Task: estimate the DFT-r2SCAN result for Au4AgSn3 (Pmm2) (+2% uniaxial strain along [001], other dimensions held).
Answer: density of states N(E) averaged over approximately EF ± 0.2 eV 0.375 states/eV per atom, strain energy per atom 2.527 meV per atom and σ_uniaxial (tensile > 0) 1.766 GPa

Task: estimate the HISS+SOC result for ordered PtSi₀.₇₅Ge₀.₂₅ (Pm) (-1% axial strain in the [001] direction).
Answer: density of states N(E) averaged over approximately EF ± 0.2 eV 0.198 states/eV per atom, strain energy per atom 0.927 meV per atom and σ_uniaxial (tensile > 0) -2.051 GPa

Task: estimate the DFT-PBEsol result for Sr₂BeSb₂ (Cmc2₁).
Answer: density of states N(E) averaged over approximately EF ± 0.2 eV 0.102 states/eV per atom, G_Hill 18.94 GPa, isotropic Young's modulus in the Voigt–Reuss–Hill (VRH) scheme 48.12 GPa, Voigt-Reuss-Hill Poisson ratio ν_VRH 0.271, aggregate compressional wave velocity VP 3.609 km s⁻¹ and isotropic aggregate VS 2.024 km s⁻¹

Q: What does DFT-PBEsol give for InAl₂NAs₂ (Cm) (at the lattice parameters of InAl₂NSb₂)?
A: The density of states N(E) averaged over approximately EF ± 0.2 eV is 0.318 states/eV per atom.

Task: estimate the optB88-vdW result for NiCuIn (F-43m).
Answer: density of states N(E) averaged over approximately EF ± 0.2 eV 0.522 states/eV per atom and average band velocity magnitude at EF 7.116 10⁵ m/s

Q: What does DFT-r2SCAN give for Ca₄AuZn (P4/mmm)?
A: The density of states N(E) averaged over approximately EF ± 0.2 eV is 0.834 states/eV per atom, the isotropically averaged Drude plasma energy is 4.343 eV, the Drude plasma frequency for light polarized in the basal plane is 4.279 eV, the c-axis Drude plasma frequency is 4.466 eV, the ρ × λ (directional average) is 15.76 10⁻¹⁶ Ω m² and the ab-plane ρ × λ is 15.73 10⁻¹⁶ Ω m².

Task: estimate the MS-PBEl result for BaAuGa₂Si (I4mm).
Answer: density of states N(E) averaged over approximately EF ± 0.2 eV 0.404 states/eV per atom

Task: estimate the r2SCAN+rVV10 result for Ni₂Te (Cmcm) (+1.5% biaxial strain parallel to (010)).
Answer: density of states N(E) averaged over approximately EF ± 0.2 eV 1.069 states/eV per atom, strain energy per atom 2.156 meV per atom and direction-averaged in-plane stress σip (positive for tension) 1.205 GPa

Q: What does DFT (LDA) give for Sc2ZrIn (Pmm2)?
A: The density of states N(E) averaged over approximately EF ± 0.2 eV is 0.956 states/eV per atom and the average band velocity magnitude at EF is 2.366 10⁵ m/s.

Q: What does HISS give for Ti₂Ru₃Al (P4/mmm)?
A: The density of states N(E) averaged over approximately EF ± 0.2 eV is 0.306 states/eV per atom.

Task: estimate the WC result for VRuPtAu (Pmmm) (remark: doubtful).
Answer: density of states N(E) averaged over approximately EF ± 0.2 eV 0.986 states/eV per atom, average band velocity magnitude at EF 2.754 10⁵ m/s, degree of spin polarisation around EF 53.61 % and maximum local spin moment 1.061 μ_B

Q: What does DFT (LDA) give for Zr2WN3 (Immm)?
A: The density of states N(E) averaged over approximately EF ± 0.2 eV is 0.389 states/eV per atom.

Q: What does DFT (LDA) give for Mg₂NiCu₃ (R-3m)?
A: The density of states N(E) averaged over approximately EF ± 0.2 eV is 0.344 states/eV per atom.

When unstrained Fe3Ge (Pm-3m) is measured, the ordered moment is 2.2 μB (for Fe, by magnetisation measurements).
Q: What does WC give for D03 Fe₃Ge (-2.4% axial strain in the [111] direction)?
A: The density of states N(E) averaged over approximately EF ± 0.2 eV is 0.841 states/eV per atom, the average band velocity magnitude at EF is 3.277 10⁵ m/s, the degree of spin polarisation around EF is -24.81 % and the maximum local spin moment is 2.522 μ_B.

Q: What does DFT-HSE06 give for ordered LuTe₀.₅S₀.₅ (R3m)?
A: The density of states N(E) averaged over approximately EF ± 0.2 eV is 0.135 states/eV per atom, the G_Hill is 52.67 GPa, the isotropic Young's modulus in the Voigt–Reuss–Hill (VRH) scheme is 130.9 GPa, the elastic stiffness coefficient c11 is 140.9 GPa, the elastic stiffness coefficient c12 is 44.45 GPa and the elastic stiffness coefficient c13 is 61.57 GPa.

Task: estimate the DFT-PBEsol result for Pd₂CuSn₄ (R-3m) (under 3 GPa).
Answer: density of states N(E) averaged over approximately EF ± 0.2 eV 0.352 states/eV per atom